La₄CuCoO₈ (space group Cmmm); PBE+U; lattice constant a: 5.687 Å; lattice constant b: 5.718 Å; lattice constant c: 12.64 Å
MoGaAs (space group I4mm); PET-OMAD-S (machine-learned potential); shear modulus (Hill average): 124.0 GPa; Young's modulus (Hill average): 294.4 GPa; elastic constant C11: 302.6 GPa; elastic constant C12: 113.4 GPa; elastic constant C13: 70.14 GPa; elastic constant C33: 303.3 GPa
MnFe₂Ni₃ (space group P4/mmm), (001) in-plane biaxial strain of +0.5%; PBEsol; strain normal to the (001) plane: -0.406 %
Al₃PAs₂ (space group Imm2), lattice fixed to that of Ga₃PAs₂; TPSS; hole mass (harmonic mean over directions): 0.330 m_e
W6Mo (space group Fmmm), -1% biaxial strain in the (010) plane; PBE; volume: 16.0 Å³/atom
ε-Cu3Sn (space group Pmmn), +1.2% biaxial strain in the (001) plane; LDA; volume: 13.6 Å³/atom; vs experiment: unstrained Cu3Sn (Pmmn): volume 14.05 Å³/atom (diffraction)
CSi₇ (space group I4̄2m); r²SCAN; density: 2.527 g/cm³; mean distance to the nearest neighbour: 2.096 Å; lattice constant a: 5.173 Å; lattice constant c: 10.24 Å; mean distance from the C site to its 4 nearest neighbours: 1.947 Å
SrCaMg₄Bi₄ (space group P2/m); PBEsol; volume: 30.4 Å³/atom
Ba2ZrSnO6 (space group P4/mmm), at 6 GPa; PBE; change in volume: -3.767 %
W₂MoSi₆ (space group C222), (100) in-plane biaxial strain of -2.4%; r²SCAN; lowest optical phonon at the zone centre (negative if imaginary): 167.7 cm⁻¹
TiMoCN (space group P3m1), -0.5% [11̄00] uniaxial strain; LDA; density of states within about 0.2 eV of the Fermi level: 0.372 states/eV per atom
MoZrV₂Si₄ (space group Pmm2); PBE; density of states within about 0.2 eV of the Fermi level: 0.645 states/eV per atom
HfTiO4 (space group P21/c), -2% uniaxial strain along [100]; PET-MAD-S 1.6 (machine-learned potential); lowest optical phonon at the zone centre (negative if imaginary): -143.1 cm⁻¹
Rb3NbO8 (space group I-42m), -1.5% biaxial strain in the (100) plane, other dimensions held; PBE; calculated smallest direct gap: 3.003 eV
PdCuSn2 (space group Pnnm); PBE; volume: 20.0 Å³/atom
SrScCuS₃ (space group Cmcm), lattice fixed to that of SrLuCuS₃; AM05; mean electron mass: 0.74 m_e
KCuTiN2 (space group P-4m2), -0.5% biaxial strain in the (001) plane; PBEsol (remark: doubtful); mean electron mass: 0.45 m_e
Li₂TaNbO₆ (space group R3); PBEsol; volume: 11.1 Å³/atom
MoS₂, freestanding sheet, +0.8% equibiaxial in-plane strain; PBEsol; calculated band gap: 1.67 eV
ordered Si₂.₅Ge₀.₅N₄ (space group Pm), (001) in-plane biaxial strain of +0.75%; PBE; longest distance from Si to its first shell of neighbours: 1.775 Å; strain normal to the (001) plane: -0.538 %
ScBa₂TaO₆ (space group Pmm2); PBEsol; energy of formation: -3.27 eV/atom
6H-SiC (space group P63mc), started as P63mc; HSE06; calculated band gap: 2.93 eV; vs experiment: band gap 2.9 eV (6H, 300 K, indirect)
dwornikite (H₂NiSO₅), uniaxial strain ∥ [001]: +2%, transverse dimensions constant; PBE; mean distance to the nearest neighbour: 1.394 Å; shortest distance from S to its first shell of neighbours: 1.480 Å; longest distance from S to its first shell of neighbours: 1.509 Å
GeTeO₄ (space group Cmmm); MACE-MPA-0+D3(BJ) (machine-learned potential); volume: 12.0 Å³/atom
SnSi₂ (space group P3m1); WC (remark: doubtful: it includes the strain energy of another functional's geometry); energy of formation: 0.13 eV/atom
BaCaBi (space group I4/mmm); SevenNet-0 (machine-learned potential); bulk modulus: 18 GPa
W4S7Se (space group P3m1), +1.6% uniaxial strain along [1-100]; PBE; calculated smallest direct gap: 1.270 eV
Pb5HgSTe5 (space group Cm); PBEsol; volume: 38.0 Å³/atom
CuAu-type CuInSe₂, at 0.5 gigapascals; PBEsol (remark: without LO-TO splitting); top optical phonon: 212 cm-1; vs experiment: CuInSe2 (I-42d) at ambient pressure: highest zone-centre phonon 212 cm⁻¹ (unpolarised far-infrared reflectivity)
Cd₂Zn₂S₃Se (space group P3m1); PBE; volume: 24.0 Å³/atom
BaPbTi₂O₆ (space group I4mm), biaxially strained by +1.6% in the (001) plane, cell otherwise fixed; PET-OMat-S+D3(BJ) (machine-learned potential); energy relative to the unstrained cell: 6.924 meV/atom; mean in-plane stress, positive in tension: 5.119 GPa
ordered Ta₀.₅Nb₀.₅N (space group P6̄); PET-MAD-S 1.6 (machine-learned potential); energy of formation: -1.29 eV/atom